* MoSSe (space group Cm), atomically thin sheet, 1 layer: PET-MAD-S 1.6+D3(BJ) (machine-learned potential) cleavage energy 0.43 J/m²
* hexagonal Laves phase CaMg2, neutral magnesium vacancy defect (6-fold site), 36-atom cell, Mg-rich: WC (remark: doubtful: it includes the strain energy of another functional's geometry) formation energy 1.21 eV
* PbSe (space group Cmcm), sheet, 1 layer: PBE0@PBE calculated smallest direct gap 2.561 eV; vs experiment: bulk PbSe (rocksalt, Fm-3m): smallest direct gap = 0.29 eV (300 K)
* CdSnF6 (space group R-3), indium at the cadmium position, 1 in 4: revTPSS (remark: doubtful) net spin moment of the cell 0.000 μB, largest spin moment on one atom 0.000 μB
* sodium bismuth disulfide (space group R-3m), (11-20) facet, 16.3 Å film: r2SCAN meta-GGA surface energy 0.48 J/m²
* Cd5Se4Te (space group F222): PET-MAD-S 1.6+D3(BJ) (machine-learned potential) volume 29.5 Å³ per atom
* SbNiO3 (space group R3), neutral antimony vacancy defect (site 1 of 2), 40-atom cell: r2SCAN meta-GGA mean outward shift of the defect site's first shell of neighbours 0.265 Å, largest shift of a host atom 0.382 Å
* Ta3Ga2, (100) thin film, about 10 Å thick, with B for the outermost Ga: DFT (PBEsol) work function 4.29 eV
* TiCu (space group P-6m2), (11-20) facet, 6.8 Å film: BLYP density of states within about 0.2 eV of the Fermi level 1.262 states/eV per atom
* CoCuAl2 (space group P4/mmm): DFT (PBEsol) elastic constant C12 102.0 GPa, elastic constant C13 138.4 GPa, elastic constant C33 182.8 GPa, elastic constant C44 125.6 GPa, largest spin moment on one atom 0.371 μB, Poisson's ratio (Hill average) 0.295
* YScAl2N4 (space group R-3m), (11-20) facet, 6.2 Å film: MACE-MPA-0+D3(BJ) (machine-learned potential) surface energy 2.17 J/m²
* Hf2VCN2 (space group Imm2), (010) facet, 4.4 Å film: PET-OMat-S (machine-learned potential) (remark: not the ground state) surface energy 1.28 J/m²
* Ga3Al3AsSb5 (space group P1), selenium at the antimony position (site 3 of 5), 1 in 10: PET-MAD-S 1.6+D3(BJ) (machine-learned potential) substitution energy -0.70 eV
* LaSn2Pb (space group P4/mmm): DFT (PBE) longitudinal speed of sound in a polycrystal 3.177 km/s, transverse speed of sound in a polycrystal 1.714 km/s, elastic Debye temperature 185.5 K
* Pb8SeS3Te4 (space group R-3m): DFT (PBEsol) electron effective mass 0.12 electron masses
* SrPb2Sn3O6, sheet: PBE0@PBE calculated band gap 3.35 eV
* GaAl3As2Sb2 (space group Pm): SevenNet-0 (machine-learned potential) shear modulus (Hill average) 21.21 GPa, Young's modulus (Hill average) 56.09 GPa, Poisson's ratio (Hill average) 0.322, Vickers hardness (empirical estimate) 3.203 GPa, longitudinal speed of sound in a polycrystal 4.358 km/s, transverse speed of sound in a polycrystal 2.233 km/s
* PbWS4 (space group I41/a): DFT (PBEsol) lattice constant a 6.159 Å, lattice constant c 15.51 Å, density 5.863 g/cm³, mean distance to the nearest neighbour 2.322 Å, shortest distance between two atoms 2.198 Å
* tetragonal diplatinum silicide, (101) facet, 9.8 Å film: rev-vdW-DF2 work function 5.28 eV; vs experiment: Pt2Si (I4/mmm): work function = 5.17 eV (photoemission in ultrahigh vacuum)
* InGaAlP3 (space group Imm2), (010) facet, 4.0 Å film: HSE06@PBE electron affinity 3.45 eV
* Sc2InGaO6 (space group R3), tin at the gallium position, 1 in 4: DFT (PBEsol) substitution energy 1.99 eV
* LaScO3 (space group P21/m): DFT (PBEsol) (remark: doubtful) hole mass (harmonic mean over directions) 2.280 m_e
* SbNbS4 (space group P2/m), atomically thin sheet, 2 layers: PBE+D3(BJ) mean distance to the nearest neighbour 2.476 Å, height between the outermost atoms 8.547 Å, mean spacing of the layers 5.590 Å
* CoAgSiGe (space group Pmc2_1): DFT (PBEsol) density 7.657 g/cm³, mean distance to the nearest neighbour 2.348 Å, lattice constant a 3.449 Å, lattice constant b 6.307 Å, lattice constant c 5.334 Å, mean distance from Si to its 2 nearest neighbours 2.279 Å
* SrCdF4 (space group R-3m): DFT-LDA volume 13.9 Å³ per atom
* Hf4SeS3Te4, atomically thin sheet: DFT (PBE) formation energy -1.17 eV per atom
* AlIn2Ga3As6 (space group P31m), (10-10) facet, 6.1 Å film: HSE06@PBE calculated smallest direct gap 1.864 eV
* In4S4TeSe (space group P1): HSE03 (remark: doubtful: it includes the strain energy of another functional's geometry) energy of mixing from In2S2Se and In2S2Te in the C2 structure 2.593 meV/atom
* Sc4SeTe5 (space group Cm), sheet, 2 layers: vdW-DF electron affinity 4.84 eV
* Li2La2In11Ga (space group Fmm2): DFT (PBE) density of states within about 0.4 eV of the Fermi level 0.443 states/eV per atom
* γ-InSe (space group R3m), sheet, 2 layers: MS2 electron affinity 4.45 eV; vs experiment: InSe (layered, R3m): electron affinity = 4.45 eV (few layers)
* NiAl2 (space group P-3m1): MACE-MPA-0 (machine-learned potential) formation energy -0.31 eV per atom